Computed values

[DFT (PBE)] trigonal MoW3Se4Te4 (space group P3m1): calculated smallest direct gap = 0.569 eV
[SCAN] trigonal Al2LuYO6 (space group P-3m1), +2.4% uniaxial strain parallel to [0001]: calculated smallest direct gap = 4.577 eV
[HSE06 hybrid DFT] orthorhombic SnSi3 (space group Pmn2_1), shear strain of +3.6% between the [010] and [100] directions: calculated smallest direct gap = 0.780 eV
[PBE0] tetragonal Sc2S2Se (space group I-4m2): calculated smallest direct gap = 2.078 eV
[PBE+D3(BJ)] triclinic Be4I5Br3 (space group P1): calculated smallest direct gap = 4.380 eV
[PW91] B1 BeO: calculated smallest direct gap = 8.529 eV; vs measured: BeO (P63mc): band gap 10.6 eV
[GLLB-SC] trigonal Bi2Mg2Ba (space group P-3m1), -1.2% uniaxial strain parallel to [0001]: calculated smallest direct gap = 1.654 eV
[mBJ] orthorhombic Mo3WSe8 (space group Imm2): calculated smallest direct gap = 1.268 eV
[B3LYP] monoclinic AlGaIn2O6 (space group Cm): calculated smallest direct gap = 3.526 eV
[GLLB-SC] matlockite PbFCl, -1.5% uniaxial strain parallel to [001]: calculated smallest direct gap = 5.961 eV; vs measured: unstrained PbFCl (P4/nmm): optical gap 4.59 eV (single crystal, transmission edge)
[rSCAN] InB3N4 (space group Imm2): calculated smallest direct gap = 0.723 eV
[GW (G₀W₀@LDA)] wurtzite GaP (space group P63mc): calculated smallest direct gap = 2.139 eV; vs measured: GaP (P63mc): band gap 2.19 eV (nanostructure, film, 10 K, photoluminescence excitation)